DFT results

Within rVV10, HfSeTe in P3m1 is found to have a bulk elastic modulus of 31 GPa. Mo3Mg in Pm-3n, No. 223 (keeping the Mo3Zn lattice) was studied in HISS, where its bulk elastic modulus equals 265 GPa. Within HSE06, HfTaAl in P63/mmc, No. 194 is found to have a bulk elastic modulus of 152 GPa. In5GaSe6 in Cm, No. 8 was studied in PET-OMAD-S+D3(BJ) (machine-learned potential), where its bulk elastic modulus equals 36 GPa. Within r2SCAN, Ag2SiTe3 in Imm2, No. 44 is found to have a bulk elastic modulus of 45 GPa. Experimentally, PuSe (Fm-3m) has a bulk modulus of 98 GPa (high-pressure experiment). Within r2SCAN, PuSe in Pm-3m is found to have a bulk elastic modulus of 79 GPa. Ti2SiSbTe2 in P-4m2, No. 115 (keeping the Ti2SiAsTe2 lattice) was studied in rVV10, where its bulk elastic modulus equals 68 GPa. SrCa2In2As4 in P1, No. 1 (ordered variant in P1) was studied in PET-OMAD-S (machine-learned potential), where its bulk elastic modulus equals 32 GPa. SiSn in P63mc was studied in MACE-MPA-0 (machine-learned potential), where its bulk elastic modulus equals 66 GPa. Ba2CaS3 in P-3m1, No. 164 (keeping the Ba2SrS3 lattice) was studied in PBEsol, where its bulk elastic modulus equals 40 GPa. Within GFN1-xTB (tight binding), In4P3Bi in I-42m, No. 121 is found to have a bulk elastic modulus of 58 GPa. Within EAM (force field), Pd7Pb in Fm-3m, No. 225 (keeping the Ag7Pb lattice) is found to have a bulk elastic modulus of 65 GPa. When Ag (Fm-3m) is measured, the bulk modulus is 103.8 GPa (300 K, adiabatic). fcc Ag was studied in LDA, where its bulk elastic modulus equals 136 GPa. In experiments on CrN2 (P63/mmc), the bulk modulus is 286 GPa (in situ high-pressure X-ray diffraction). CrN2 in P-6m2, No. 187 was studied in PBEsol, where its bulk elastic modulus equals 353 GPa. Within PET-OMat-S (machine-learned potential), SrScS2 in Imma, No. 74 (ordered variant in C2/m) is found to have a bulk elastic modulus of 67 GPa. NaGeP in P63mc, No. 186 was studied in PET-MAD-S 1.6 (machine-learned potential), where its bulk elastic modulus equals 43 GPa. ordered Zr0.5Ti0.5NiSi in P-4m2, No. 115 (keeping the ZrTiPt2Si2 lattice) was studied in PBEsol, where its bulk elastic modulus equals 74 GPa. Pb2CoPO6 in Fm-3m was studied in PBEsol, where its bulk elastic modulus equals 175 GPa. V2Mo5 in C2/m, No. 12 was studied in HSE06, where its bulk elastic modulus equals 270 GPa. FePd3Ni4 in Immm, No. 71 was studied in PET-OMat-S (machine-learned potential), where its bulk elastic modulus equals 111 GPa. Li7In in P-1 was studied in PBEsol, where its bulk elastic modulus equals 19 GPa. Within PET-OMAD-S (machine-learned potential), Pt2CuZn in Fm-3m, No. 225 is found to have a bulk elastic modulus of 192 GPa. Sn2HgSeTe2 in I4/mmm, No. 139 was studied in SevenNet-l3i5 (machine-learned potential), where its bulk elastic modulus equals 24 GPa. Within PET-OMat-S (machine-learned potential), WRu4Ag3 in I4/mmm is found to have a bulk elastic modulus of 187 GPa. ordered Cd0.4Hg0.6Te in I-4m2, No. 119 was studied in PBEsol, where its bulk elastic modulus equals 42 GPa. Within PET-MAD-S 1.6 (machine-learned potential), CuAu3Ag2In4Sn2 in Pmm2, No. 25 is found to have a bulk elastic modulus of 72 GPa. GaBiS2 in R-3m was studied in LDA, where its bulk elastic modulus equals 48 GPa. Within rigid-ion Morse (force field), ordered Zn2Sn0.5Ge0.5O4 in C2/m, No. 12 is found to have a bulk elastic modulus of 167 GPa. Within rev-vdW-DF2, PbCdSe2 in Pmmn (on the lattice of PbZnSe2) is found to have a bulk elastic modulus of 43 GPa. Within PBEsol, MnFe3PdNi5 in Pmm2, No. 25 is found to have a bulk elastic modulus of 119 GPa. Within MACE-MPA-0 (machine-learned potential), Sn4PbSi3 in Amm2, No. 38 is found to have a bulk elastic modulus of 43 GPa. Ag8Ge in I4/mmm was studied in r2SCAN, where its bulk elastic modulus equals 100 GPa.